With PET-OMat-S (machine-learned potential), we obtain for CaPtP6 [C2/m, #12] an atomic volume of 21 Å3/atom. Measurements on CdO (Fm-3m) at ambient pressure find a volume of 12.95 Å³/atom (diffraction). Calculations on CsCl-type cadmium monoxide (at 6 GPa) with vdW-DF-cx yield an atomic volume of 12 Å3/atom. With PET-OMat-S (machine-learned potential), we obtain for RhCo7 [Fm-3m] an atomic volume of 11 Å3/atom. With PET-OMAD-S (machine-learned potential), we obtain for In4GaScP6 [Pmm2] an atomic volume of 25 Å3/atom. Calculations on Sc2TaC2 [C2/c, #15] (-2% isotropic strain within the (001) plane) with PET-MAD-S 1.6 (machine-learned potential) yield an atomic volume of 14 Å3/atom. Calculations on Mn2IrRh2PtAl2 [P-4m2, #115] (P-4m2 ordering, 67% unlike pairs) with r2SCAN meta-GGA yield an atomic volume of 14 Å3/atom. With HSE12s+SOC, we obtain for infinite-layer SrCuO2 an atomic volume of 13 Å3/atom. With PET-OMat-S (machine-learned potential), we obtain for Y2C3N6 [C2/m, #12] (-2.4% isotropic strain within the (001) plane) an atomic volume of 12 Å3/atom. Experiment gives MnF3 (C2/c) a volume of 12.55 Å³/atom (diffraction). With r2SCAN meta-GGA, we obtain for MnF3 [C2/c] (spins parallel) an atomic volume of 13 Å3/atom. With PET-OMat-S (machine-learned potential), we obtain for SmZn2Ge2 [I4/mmm, #139] (remark: doubtful: it relaxed to a cell whose proportions differ from the given one's by over 8%) an atomic volume of 20 Å3/atom. With r2SCAN meta-GGA, we obtain for La2CoRu2Ni [C2/m, #12] an atomic volume of 18 Å3/atom. With r2SCAN meta-GGA, we obtain for AuPTe [Cm, #8] (-2.4% strain applied along the [010] axis) (remark: doubtful: it relaxed to a cell whose proportions differ from the given one's by over 8%) an atomic volume of 24 Å3/atom. Calculations on Ni2CuIn2 [P3m1] with r2SCAN-L yield an atomic volume of 16 Å3/atom. With r2SCAN+D3(BJ), we obtain for Bi4As2Se3 [P-3m1, #164] an atomic volume of 28 Å3/atom. Calculations on C6H2Ga2Cl2O4 [P-1, #2] with HSE06+D3 yield an atomic volume of 13 Å3/atom. Calculations on PdAgZnCd [F-43m] with r2SCAN meta-GGA yield an atomic volume of 16 Å3/atom.